{"formula": "HfWO4", "sg": "I4_1md", "xc": "PBEsol", "ΔHf [eV per atom]": -2.61}
{"formula": "TaPt2", "sg": "Cmcm", "xc": "PET-MAD-S 1.6 (machine-learned potential)", "ΔHf [eV per atom]": -0.79}
{"formula": "La3Bi7", "sg": "Cmmm", "xc": "r2SCAN", "ΔHf [eV per atom]": -0.72}
{"formula": "TaVFe", "sg": "P4/nbm", "xc": "HSE06", "ΔHf [eV per atom]": 0.44}
{"formula": "V2MnRu3", "sg": "P4/mmm", "xc": "HSE06", "remark": "not the ground state; doubtful: it includes the strain energy of another functional's geometry", "ΔHf [eV per atom]": -0.42}
{"formula": "Sr2Pd2Zn3", "sg": "C2/m", "xc": "r2SCAN", "ΔHf [eV per atom]": -0.52}
{"formula": "ordered Zr0.75Ti0.25NH", "sg": "I4mm", "xc": "r2SCAN", "ΔHf [eV per atom]": -1.05}
{"formula": "Sc3Zn4Al2", "sg": "C2/m", "xc": "PET-OMat-S (machine-learned potential)", "ΔHf [eV per atom]": -0.42}
{"formula": "Ca2Pd2Ag", "sg": "Immm", "xc": "MACE-MPA-0 (machine-learned potential)", "ΔHf [eV per atom]": -0.62}
{"formula": "In5GaAs2Sb4", "sg": "C2", "xc": "BEEF-vdW", "remark": "doubtful: it includes the strain energy of another functional's geometry", "ΔHf [eV per atom]": -0.12}
{"formula": "Na3SbO4 (sodium orthoantimonate)", "sg": "P4_122", "xc": "r2SCAN", "ΔHf [eV per atom]": -1.83, "observed": "Na3SbO4 (phase not stated): formation enthalpy -352 kcal/mol (298 K)"}
{"formula": "La2Ir6Zn", "sg": "P-3m1", "xc": "LDA", "remark": "doubtful: it includes the strain energy of another functional's geometry", "ΔHf [eV per atom]": -0.26}
{"formula": "Zr3Rh2AuAl3", "sg": "P-62m", "xc": "WC", "remark": "doubtful: it includes the strain energy of another functional's geometry", "ΔHf [eV per atom]": -0.79}
{"formula": "IrAlF6", "sg": "R-3", "xc": "r2SCAN+rVV10", "ΔHf [eV per atom]": -2.69}
{"formula": "ScAgGa", "sg": "Immm", "xc": "HSE06", "remark": "doubtful: it includes the strain energy of another functional's geometry", "ΔHf [eV per atom]": -0.44}
{"formula": "Sn6Te3SeS4", "sg": "P1", "xc": "PET-OMat-S (machine-learned potential)", "ΔHf [eV per atom]": -0.32}
{"formula": "Zr3TaSi2", "sg": "Fmm2", "xc": "PBEsol", "ΔHf [eV per atom]": -0.78}
{"formula": "MoAl4", "sg": "I4/m", "xc": "HSE06", "remark": "doubtful: it includes the strain energy of another functional's geometry", "ΔHf [eV per atom]": -0.25}
{"formula": "ScAlGe", "sg": "Cmcm", "xc": "PET-MAD-S 1.6 (machine-learned potential)", "ΔHf [eV per atom]": -0.64}
{"formula": "Pt3Ti2NiAl9", "sg": "R3", "xc": "r2SCAN", "ΔHf [eV per atom]": -0.59}
{"formula": "ordered Na2Al0.5Ga0.5F5", "sg": "C2/m", "xc": "r2SCAN", "ΔHf [eV per atom]": -3.25}
{"formula": "Rb2In3", "sg": "I4/mmm", "xc": "PBEsol", "ΔHf [eV per atom]": -0.16}
{"formula": "Li4OBrCl", "sg": "Cmcm", "xc": "r2SCAN", "ΔHf [eV per atom]": -1.98}
{"formula": "InGa2Y2ScN6", "sg": "Amm2", "xc": "PET-OMat-S (machine-learned potential)", "ΔHf [eV per atom]": -0.83}
{"formula": "Cd3Pb2Sn3S8", "sg": "Pmm2", "xc": "r2SCAN", "ΔHf [eV per atom]": -0.54}
{"formula": "Sb4Te3", "sg": "R-3m", "xc": "PBEsol", "ΔHf [eV per atom]": -0.08}
{"formula": "Rb2PbO3", "sg": "Pnma", "xc": "HSE06", "ΔHf [eV per atom]": -1.15}
{"formula": "LaNi2GeN", "sg": "Cmcm", "xc": "HSE06", "remark": "doubtful: it includes the strain energy of another functional's geometry", "ΔHf [eV per atom]": -0.67}
{"formula": "LaPtGe3", "sg": "I4mm", "xc": "TM", "remark": "doubtful: it includes the strain energy of another functional's geometry", "ΔHf [eV per atom]": -0.82}
{"formula": "TiCoAs", "sg": "Pnma", "xc": "r2SCAN", "ΔHf [eV per atom]": -0.78}
{"formula": "Ba2TiO4", "sg": "P21/c", "xc": "r2SCAN", "ΔHf [eV per atom]": -3.29, "observed": "formation enthalpy -2243 kJ/mol"}
{"formula": "Fe12ZnInGe2", "sg": "I4/mmm", "xc": "BEEF-vdW", "remark": "doubtful: it includes the strain energy of another functional's geometry", "ΔHf [eV per atom]": 0.00}